DFT results

chalcopyrite copper aluminum disulfide, temperature: 300; Boltzmann equation in PET-MAD (on a structure that the potential relaxed and DFT didn't); mean lattice thermal conductivity at 300 K by the Boltzmann equation in a learned potential: 5.40 W/(m K); lattice thermal conductivity in its best direction at 300 K by the Boltzmann equation in a learned potential: 5.40 W/(m K); lattice thermal conductivity in its worst direction at 300 K by the Boltzmann equation in a learned potential: 5.20 W/(m K); ratio of the best direction's lattice thermal conductivity to the worst's at 300 K by the Boltzmann equation in a learned potential: 1.04; mean lattice thermal conductivity with one isotope of each element at 300 K by the Boltzmann equation in a learned potential: 5.40 W/(m K); mean width of the phonons, as a share of their frequency, at 300 K by the Boltzmann equation in a learned potential: 2.9 %
Cu₂TeSe [P4mm]; r2SCAN+rVV10, from the optical spectrum; plasma energy of the free electrons: 4.67 eV
lutetium phosphate [Cmcm]; PBEsol, quasi-harmonic to first order; mean linear thermal expansion at 300 K by PBEsol: 7.8 10⁻⁶/K; mean linear thermal expansion from 300 to 1000 K by PBEsol: 9.0 10⁻⁶/K; mean Grüneisen parameter at 300 K by PBEsol: 1.19; thermal expansion along a at 300 K by PBEsol: 8.4 10⁻⁶/K; thermal expansion along b at 300 K by PBEsol: 13.4 10⁻⁶/K; thermal expansion along c at 300 K by PBEsol: 1.6 10⁻⁶/K; vs measured: LuPO4 (I41/amd): linear thermal expansion coefficient = 6 10⁻⁶/K (in the basal plane, 298 to 1273 K, high-temperature powder XRD); LuPO4 (zircon, I41/amd): linear thermal expansion coefficient = 6.44 10⁻⁶/K (298 to 1273 K, average over axes, high-temperature XRD), linear thermal expansion coefficient = 7.25 10⁻⁶/K (along c, 298 to 1273 K, high-temperature XRD)
TaBa₂TlO₆ [Fm3̄m]; hybrid DFT (HSE06); net magnetic moment: 0.00 μB/atom
Pt₄MoTa [Pmmm]; DFT (r2SCAN); width of the hyperbolic range of photon energy: 0.00 eV; chroma C*: 1; lightness L*: 80; redness a*: 1; yellowness b*: -1; least plasma energy over polarisations: 3.40 eV
barium azide [C2/m]; DD-r2SCANH with spin-orbit coupling; excess of the least direct gap over the band gap by DD-r2SCANH: 0.00 eV
Na₃SeF [Pm3̄m]; r2SCAN+rVV10; net magnetic moment: 0.00 μB/atom
Hg₂GeTe₄ [I4̄]; hybrid DFT (HSE06); theoretical least direct gap: 0.79 eV; vs measured: band gap = 0.4 eV (polycrystal, Goldsmid-Sharp estimate from the measured Seebeck maximum)
ReNb₃Cs₂O₁₂ [R3]; at 0 K, r2SCAN; largest clamped Pockels coefficient r: 41.41 pm/V; clamped n³r in the best direction: 432.6 pm/V; largest clamped n³r over the permittivity along the field: 8.83 pm/V
SrZnC₂N₄ [Cmc2₁]; DFT (r2SCAN); density: 3.39 g/cm³; cohesive energy: 5.28 eV/atom
BaNa₂Rb₂P₂ [R3̄m]; r2SCAN+rVV10 (remark: without LO-TO splitting); highest zone-center phonon frequency: 213 cm-1
CaPd2Ge2 [P4/nmm]; DFT (r2SCAN); net magnetic moment: 0.00 μB/atom